DFT results

LAK gives Mo₂B in I4/mcm, tetragonal (keeping the Mn₂B lattice) a calculated E_g of 0.00 eV.

LAK predicts that BiZnSbO in P4/nmm, tetragonal has a calculated E_g of 0.00 eV.

GLLB-SC predicts that CaGe₂Te₃ in Immm, orthorhombic has a calculated E_g of 1.38 eV.

vdW-DF-C09 predicts that ZrSnPt3Se10 in P3m1 has a calculated E_g of 0.00 eV.

GW (G₀W₀@HSE06) gives SrTi3O7 in P21/m (-1% uniaxial strain along [100]) a calculated E_g of 4.66 eV.

rev-vdW-DF2 gives PdAl₂F₈ in C2/m, monoclinic (remark: doubtful: the gap is so narrow that the bands may be crossed or inverted) a calculated E_g of 0.11 eV.

DFT (r2SCAN) predicts that TaMoC₂ in P6̄m2, hexagonal (strained +6.75% in shear between [0001] and [112̄0]) has a calculated E_g of 0.00 eV.

mBEEF predicts that Co₃Al₂Si in P4/mmm, tetragonal (opposite spins on successive (110) layers) has a calculated E_g of 0.00 eV.

hybrid DFT (HSE06) gives LiHg₂TlO₄ in I4̄2m, tetragonal a calculated E_g of 0.49 eV.

HSEsol predicts that α-PbO2-type SnO2 in Pbcn (+2.4% uniaxial strain along [001]) has a calculated E_g of 2.89 eV. As measured, SnO2 (Pbcn) has a band gap of 3.74 eV (film, optical transmission).

r2SCAN+D3(BJ)-ATM predicts that Pd₅Ag in C2/m, monoclinic ((001) biaxial strain, ε = +1%) has a calculated E_g of 0.00 eV.

evGW0@r2SCAN gives Cd2Zn3Se3Te2 in R3m a calculated E_g of 1.09 eV.

DFT (r2SCAN) predicts that TaMoSi₃C₅ in R3m, rhombohedral has a calculated E_g of 0.00 eV.

hybrid DFT (HSE06) predicts that BaPbTa₂O₆ in P4/mmm, tetragonal ((001) biaxial strain, ε = +2%) has a calculated E_g of 0.00 eV.

hybrid DFT (HSE06) gives Fe₇Pd₉ in I4/mmm, tetragonal ((110) biaxial strain, ε = -0.5%) (remark: not the ground state) a calculated E_g of 0.00 eV.

GW (G₀W₀@r2SCAN) gives AlGaSSe₂ in Cm, monoclinic (Cm-type order, 57% pairs of dissimilar atoms) a calculated E_g of 3.22 eV.

r2SCAN+D3(BJ) predicts that C₁₁H₇N in P2₁, monoclinic ((001) biaxial strain, ε = +1.5%) has a calculated E_g of 2.79 eV.

PBEsol+DMFT predicts that YFeC₂ in Cc, monoclinic has a calculated E_g of 0.00 eV.

hybrid DFT (HSE06) gives PdAg₂Se in Cmcm, orthorhombic (keeping the PdAg₂S lattice) a calculated E_g of 0.00 eV.

DFT (PBEsol) predicts that LaCo₂B₂ in I4/mmm, tetragonal (under uniaxial strain of +3% in the [001] direction, other dimensions fixed) has a calculated E_g of 0.00 eV. Measurements on unstrained LaCo2B2 (I4/mmm) find a band gap of 0 eV (metallic, no gap).

hybrid DFT (HSE06) gives Pd₂Ga in C2/m, monoclinic a calculated E_g of 0.00 eV.

r2SCAN+rVV10 gives Cr₂Te₂BrI in Pmm2, orthorhombic (opposite spins on successive (010) layers) a calculated E_g of 0.00 eV.

DFT (r2SCAN) predicts that LaInO₃ in Pnma, orthorhombic (keeping the LaMnO₃ lattice) has a calculated E_g of 4.69 eV.

DFT (r2SCAN) gives Pb₂LiCuS₂F₂ in P4̄m2, tetragonal ((001) biaxial strain, ε = -3.6%) a calculated E_g of 1.27 eV.

HISS gives AlGaP2Te4Se4 in P1 (+1% uniaxial strain along [100]) a calculated E_g of 1.76 eV.

DFT (r2SCAN) gives Mo3S4 in R-3 (-2.25% uniaxial strain along [1-100], other dimensions held) a calculated E_g of 0.00 eV. In experiments on unstrained Mo3S4 (Mo6PbS8 type, R-3), the band gap is 0 eV (a metal, no gap).

r2SCAN+D3(BJ) predicts that NaGaAs in C2/m, monoclinic (remark: doubtful: the gap is so narrow that the bands may be crossed or inverted) has a calculated E_g of 0.10 eV.

hybrid DFT (HSE06) gives Sc₆SnGeS₄ in C2/m, monoclinic (uniaxial strain ∥ [010]: +1%) a calculated E_g of 0.00 eV.

PBE0 predicts that Ba₂TeSe₂ in I4/mmm, tetragonal has a calculated E_g of 2.59 eV.

DFT (PBEsol) predicts that Hg3Sn3Se4Te2 in C2/m (on the lattice of Pb3Sn3Se4Te2) has a calculated E_g of 0.00 eV.

MGGAC gives Br in Immm a calculated E_g of 0.00 eV.

HSE12s predicts that EuHg in Pm-3m has a calculated E_g of 0.00 eV.